r2SCAN run on InSb(P2O7)2 (Pna21) finished: volume = 12.8 Å^3/atom
r2SCAN+rVV10 run on CdₓPb₁₋ₓTe (x = 0.758) (Cm), configurationally random alloy (remark: The cell didn't keep the structure that is given, since its atoms moved up to 1.9 Å from their sites and it was strained by 10%, so its values are those of a distorted form) finished: volume = 34.5 Å^3/atom
r2SCAN+rVV10 run on PbₓHg₁₋ₓTe (x = 0.733) (Fm3̄m), configurationally random alloy finished: volume = 33.5 Å^3/atom
r2SCAN run on (NbₓFe₁₋ₓ)₂O₅ (x = 0.875) (C2/c), configurationally random alloy finished: volume = 11.7 Å^3/atom
r2SCAN run on La11V4O26 (P-1) finished: volume = 16.0 Å^3/atom
r2SCAN+U run on LaₓY₁₋ₓVO₃ (x = 0.625) (P2₁/c), configurationally random alloy finished: volume = 11.9 Å^3/atom
r2SCAN+rVV10 run on C4H6DyFO6 (C2/m) finished: volume = 9.3 Å^3/atom [lab value: volume 9.98 Å³/atom (293 K, diffraction)]
r2SCAN run on ScAl3N4 (Cm) finished: volume = 11.3 Å^3/atom